At the EAM (force field) level, rhombohedral PtCu₆ in No. 148 shows a C44 of 49.73 GPa, a Poisson's ratio (Voigt–Reuss–Hill average) of 0.324, a polycrystalline P-wave velocity of 4.355 km s⁻¹, a transverse elastic wave velocity in the polycrystal of 2.220 km s⁻¹ and an elastic Debye temperature θ_D of 326.6 K.

At the TM level, monoclinic C₃H₆N₆O₅ in No. 14 (remark: doubtful) shows an orientationally averaged effective hole mass (harmonic average) of 7.550 mₑ.

According to r²SCAN, tetragonal RuFe₂ZnC in No. 123 (at 10 GPa) has a computed E_g of 0.00 eV.

At the PBEsol level, Zn6S2Te3Se in P1 (at 4 GPa) shows a computed E_g of 1.40 eV.

At the PET-OMAD-S (machine-learned potential) level, PbSi6CGe6 in Cm (+1% biaxial strain in the (001) plane) shows a mean atomic volume of 20.5 A^3/atom.

At the LDA level, gamma-TiAl in P4/mmm (remark: without LO-TO splitting) shows an ω_max(Γ) of 320 cm^-1.

According to MGGAC, cubic Ca₂HgSn in No. 225 has a strong-absorption onset (α = 10 μm⁻¹) of 0.412 eV, an optical reflectivity at a wavelength of 589 nm of 57.94 %, a n(589 nm) of 2.253, an extinction coefficient k at 589 nm of 3.293, a n(193 nm) of 0.811 and an extinction coefficient k at 193 nm of 1.622.

According to PET-MAD-S 1.6 (machine-learned potential), orthorhombic NbPdSi in No. 62 (+1% uniaxial strain along [100]) has a mean atomic volume of 15.1 A^3/atom.

At the optB88-vdW level, trigonal Mo₂Re₂S₇Se in No. 156 (remark: doubtful: it includes the strain energy of another functional's geometry) shows a formation enthalpy of -0.74 eV atom⁻¹.

At the PET-OMat-S (machine-learned potential) level, Hf5Ni3 in P4/mmm shows a mean atomic volume of 17.5 A^3/atom.

At the HSE06 level, trigonal SnPtS₃Te in No. 156 (-1.6% uniaxial strain along [11-20]) shows a mean density of states in a window of roughly ±0.2 eV centred on E_F of 0.171 states/eV per atom.

According to rVV10, triclinic C₆H₁₈N₈O₆Se₂ in No. 2 has a mean atomic volume of 9.3 A^3/atom.

At the PBEsol level, PdCN2 in P63/mmc (remark: doubtful: a missing or small moment may come from starting with too little spin, or none) shows a mean density of states in a window of roughly ±0.4 eV centred on E_F of 0.328 states/eV per atom.

At the HSE06 level, rhombohedral KNi₂IO₆ in No. 146 (remark: not the ground state) shows a mean atomic volume of 12.1 A^3/atom.

At the PBEsol+DMFT level, D019 MoCo₃ shows a maximum long-time d-shell magnetic moment in the paramagnetic phase of 0.222 μB, a largest instantaneous d-shell magnetic moment of 1.765 μB and a quasiparticle mass enhancement 1/Z of 1.517.

According to HSE06, trigonal CsKZn₂P₂ in No. 164 has a formation enthalpy of -0.49 eV atom⁻¹.

According to r²SCAN, RbIBr2 in R-3m (remark: doubtful) has an orientationally averaged effective hole mass (harmonic average) of 2.083 mₑ.

At the r²SCAN level, orthorhombic MoIrCo₅Al in No. 38 (-0.5% biaxial strain in the (100) plane) (remark: doubtful: the average over energy may be far from the value at the Fermi level itself, and can even change the other way) shows a mean density of states in a window of roughly ±0.2 eV centred on E_F of 1.091 states/eV per atom.

According to r²SCAN, monoclinic Ba₂SO in No. 9 has a formation enthalpy of -2.49 eV atom⁻¹.

According to r²SCAN, rhombohedral K₅HCl₄ in No. 166 has an orientationally averaged effective hole mass (harmonic average) of 5.586 mₑ.

At the HISS level, Cr3Pt13 in Amm2 (on the lattice of Cr3Ir13) shows a computed E_g of 0.00 eV.

At the r2SCAN+rVV10 level, In2ZrBr6 in P-31m (at 3 GPa) shows a mean atomic volume of 30.5 A^3/atom.

At the PBEsol level, Ce2RhCuGe4 in Amm2 shows a maximum spin magnetic moment on a single atom of 0.415 μB.

At the PET-OMat-S (machine-learned potential) level, a free-standing 2D crystal of WMoS₃Se (+1% uniaxial strain in its plane, at right angles to a shortest lattice vector) (remark: without LO-TO splitting) shows an ω_max(Γ) of 428 cm^-1.

According to MS-B86bl, rhombohedral PtAgSn₆ in No. 148 has a computed E_g of 0.00 eV.

According to r²SCAN, tetragonal Nb₅Ir₄Pd in No. 123 (+2% uniaxial strain along [001], other dimensions held) has a mean density of states in a window of roughly ±0.2 eV centred on E_F of 0.808 states/eV per atom, a strain energy per atom of 7.897 meV/atom and a stress along the uniaxial loading direction (positive for tension) of 8.296 GPa.

Experiment gives unstrained TaSe2 (P63/mmc) a volume of 21.67 Å³/atom (diffraction). According to r2SCAN+D3(BJ), 4H(b)-tantalum diselenide (-1.6% uniaxial strain along [11-20]) has a mean atomic volume of 21.7 A^3/atom.

At the r²SCAN level, orthorhombic Zr₃NiGe₂Si₂ in No. 25 (on the lattice of Ti3NiGe2Si2) shows a mean density of states in a window of roughly ±0.2 eV centred on E_F of 0.343 states/eV per atom.

According to r²SCAN, Fe4Ir2GaGe in P-4m2 has a formation enthalpy of -0.21 eV atom⁻¹.

According to rSCAN, tetragonal LiNa₂VSe₄ in No. 121 has an orientationally averaged effective hole mass (harmonic average) of 0.740 mₑ.

According to PBEsol, hexagonal YPd₂Zn in No. 194 has a mean atomic volume of 18.0 A^3/atom.

At the r²SCAN level, hexagonal Zr₃O in No. 182 (at 15 GPa) shows a mean density of states in a window of roughly ±0.2 eV centred on E_F of 0.552 states/eV per atom.